Simulation summary

crystal, space group, case, theory, remark, result, measured
Ca3SnSe4, "P4/mmm, No. 123", -, G0W0 with spin-orbit coupling, -, theoretical bandgap 0.88 eV, -
AlAsSe3, "Cmc2_1, No. 36", -, HSE06 hybrid DFT, -, theoretical E_g^dir 1.93 eV, -
SrBe2N2, "I4/mcm, No. 140", -, HSE06 hybrid DFT, -, theoretical bandgap 3.06 eV, -
MnPt5, "Cmmm, No. 65", transition: Curie, r2SCAN linear response, -, Weiss temperature from linear-response exchange parameters 222 K, -
La2Rh2Sn, "C2/c, No. 15", (101) surface plane, r2SCAN meta-GGA, -, work function φ 3.27 eV, -
V3CAs, "Cmcm, No. 63", -, r2SCAN meta-GGA, -, volume 12.0 Å^3/atom, volume = 12.21 Å³/atom (diffraction)
osmium digermanide, "C2/m, No. 12", (20-1) surface plane, r2SCAN meta-GGA, -, work function φ 4.90 eV, -
Pm2RhSi3, "P6/mmm, No. 191", (11-21) surface plane, r2SCAN meta-GGA, -, surface energy 1.42 J m-2, -
Sr2MnMoO6, "P2_1/c, No. 14", -, r2SCAN+U, -, E_f -2.65 eV atom⁻¹, -
Ga2GeSe, "I-42d, No. 122", (110) surface plane, r2SCAN+rVV10, -, surface energy 0.76 J m-2, -
Cu2MnAl Heusler alloy, Fm-3m, (110) surface, r2SCAN meta-GGA, -, surface energy 1.58 J m-2, -
K2CuAs, Cmcm, (110) surface, r2SCAN+rVV10, -, surface energy 0.48 J m-2, -
FeCo3Ge, R3m, -, r2SCAN meta-GGA, -, first-stage gravimetric S uptake capacity 10.5 %, -
NaClF4, "I4/mcm, No. 140", -, HSE06 hybrid DFT, -, theoretical bandgap 5.28 eV, -
Sr3Ga2O6, "P-1, No. 2", -, r2SCAN meta-GGA, -, E_f -2.58 eV atom⁻¹, -
MgSb2(PO4)2(OH)2, P1, (1-11) surface, r2SCAN meta-GGA, may be polar, surface energy 0.60 J m-2, -